- rock-salt CsCl in Fm3̄m: PBEsol (remark: without LO-TO splitting) highest-frequency Γ mode without LO–TO splitting 98 cm^-1; vs expt.: CsCl (Pm-3m): highest zone-centre phonon = 101 cm⁻¹ (film, far-infrared transmission)
- Cd4 S3 Se1 in Cm: PBEsol transverse acoustic velocity vT in polycrystalline form 1.803 km s⁻¹, Debye temperature from elastic constants 205.3 K
- Na1 P3 in R3̄m: LDA lowest Γ-point phonon frequency excluding acoustic modes (imaginary reported as negative) -44.98 cm^-1
- Hg2 S1 Se1 in P4̄m2: PBEsol transverse acoustic velocity vT in polycrystalline form 1.359 km s⁻¹, Debye temperature from elastic constants 151.8 K
- antifluorite Mg₂Ge in Fm3̄m: PBEsol polycrystalline longitudinal sound velocity 5.948 km s⁻¹, transverse acoustic velocity vT in polycrystalline form 3.722 km s⁻¹, Debye temperature from elastic constants 439.4 K; vs expt.: Debye temperature = 492 K (from elastic constants measured by sound velocities at 80-300 K)
- CdGeN2 in R-3m: PET-MAD-S 1.6 (machine-learned potential) heat of formation 0.26 eV atom⁻¹
- Al1 C2 W1 in P3m1: PET-MAD-S 1.6 (machine-learned potential) polycrystalline shear modulus in the Voigt-Reuss-Hill approximation 45.19 GPa, Young's modulus E in the Hill approximation 123.8 GPa, elastic constant C11 274.9 GPa, elastic constant C12 159.8 GPa, elastic constant C13 161.0 GPa, elastic constant C33 142.3 GPa
- half-Heusler HfNiSn in F4̄3m, biaxially strained by +2.4% in the (001) plane: PET-OMAD-S (machine-learned potential) isotropic average of the lattice thermal conductivity tensor at 300 K 12.32 W m-1 K-1, phonon thermal conductivity perpendicular to the c-axis at 300 K 11.48 W m-1 K-1, c-axis lattice thermal conductivity at 300 K 14.00 W m-1 K-1, isotopically pure lattice thermal conductivity κ_pure at 300 K, averaged over x, y and z 12.61 W m-1 K-1; vs expt.: unstrained HfNiSn (MgAgAs type, F-43m): thermal conductivity = 7 W/(m K) (298 K, approximate value); unstrained HfNiSn (half-Heusler, F-43m): thermal conductivity = 6.7 W/(m K) (298 K); unstrained HfNiSn (half-Heusler, MgAgAs type, F-43m): thermal conductivity = 7 W/(m K) (298 K)
- AlBN2 in P3m1, -2.25% uniaxial strain along [1-100], other dimensions held: r2SCAN electron effective mass m* 0.49 m_0
- Al2 Nb1 Ru1 in I4̄m2: WC mean density of states in a window of roughly ±0.2 eV centred on EF 0.547 states/eV per atom, average Fermi velocity 3.644 10⁵ m/s
- C2 Hf1 Mo1 V1 in R3m: PET-OMat-S (machine-learned potential) heat of formation -0.48 eV atom⁻¹
- BeSO4 in I-4: LDA mean atomic volume 11.2 Å³ per atom; vs expt.: volume = 11.59 Å³/atom (diffraction)
- perovskite CaNiH₃: r2SCAN theoretical Eg 0.00 eV
- Al1 Sb1 in F4̄3m, +3% equibiaxial strain in (110), other strain components zero: PBEsol elastic strain energy 20.18 meV per atom, mean in-plane stress σ∥ (positive = tensile) 3.428 GPa
- Al4 As1 Bi3 in P4̄m2: PBEsol crystallographic density Dx 5.700 g/cm³, nearest-neighbor distance averaged over all atoms 2.656 angstrom, unit cell dimension a 4.373 angstrom, c-axis length 12.34 angstrom, average Bi-site bond length (4 nearest neighbors) 2.722 angstrom
- Hf1 N4 Nb3 in P6̄m2, at the lattice parameters of HfZr₃N₄: LDA mean density of states in a window of roughly ±0.2 eV centred on EF 0.338 states/eV per atom
- zinc-blende GaSb in F4̄3m, P = 6 GPa: PBEsol bulk modulus B 79 GPa; vs expt.: GaSb (zincblende, F-43m) at ambient pressure: bulk modulus = 57 GPa
- CuAu-ordered GaAlAs₂: PET-OMat-S (machine-learned potential) bulk modulus B 63 GPa
- Ge1 Ir1 Ru1 Si1 in P4mm: PBEsol lowest Γ-point phonon frequency excluding acoustic modes (imaginary reported as negative) 52.03 cm^-1
- Be in P63/mmc: PET-OMAD-S (machine-learned potential) mean atomic volume 7.8 Å³ per atom; vs expt.: volume = 8.11 Å³/atom (diffraction)
- rock-salt BaS in Fm-3m: GW (G0W0@PBE) theoretical Eg 3.41 eV; vs expt.: band gap = 3.81 eV (an indirect gap, at an unstated temperature)
- 1T-PdTe₂, P = 0.5 GPa: PBEsol theoretical Eg 0.00 eV; vs expt.: PdTe2 (C6, P-3m1) at ambient pressure: band gap = 0 eV (a metal, no gap)
- C4 Si3 Ta1 in P3m1: PET-OMAD-S (machine-learned potential) (remark: without LO-TO splitting) highest-frequency Γ mode without LO–TO splitting 840 cm^-1
- C1 Ti1 W1 in P3m1: revPBE mean atomic volume 12.8 Å³ per atom